First-principles data

When Er₂BiO₂ [I4/mmm] (on the lattice of La2BiO2) is calculated with HSE06, the theoretical energy band gap is 0.00 eV. We ran WC on γ′-trinickel aluminide [Pm3̄m] (-1% uniaxial strain along [001]) and found that its net magnetic moment μ is 0.10 μB per atom. In the lab, unstrained Ni3Al (L12, Pm-3m) shows a saturation moment per atom of 0.0575 μB. When L12 Pt3Ag [Pm-3m] (-1% uniaxial strain along [110]) is calculated with LAK (remark: doubtful), the DOS within ~0.2 eV of EF is 0.941 states/eV per atom. When HfSe₂ (hafnium diselenide) [P2₁/c] is calculated with SCAN, the theoretical energy band gap is 0.83 eV. When HfSe2 (P-3m1) is measured, the band gap is 1.24 eV (300 K, transmittance and thermoreflectance). When Sc₃YAl₈ [P3m1] is calculated with PET-OMat-S (machine-learned potential), the lowest ω_opt(Γ) (< 0 if imaginary) is 131.7 cm^-1. We ran r²SCAN+SOC on Sr2BaAl [P4mm] (on the lattice of Sr2CaAl) and found that its DOS within ~0.2 eV of EF is 0.796 states/eV per atom. When W3Ti [Fm-3m] is calculated with r²SCAN+SOC, the volume per atom is 15.8 Å^3/atom. We ran PBEsol on GaSb₂BP₄ [Pm] and found that its lowest ω_opt(Γ) (< 0 if imaginary) is 60.80 cm^-1.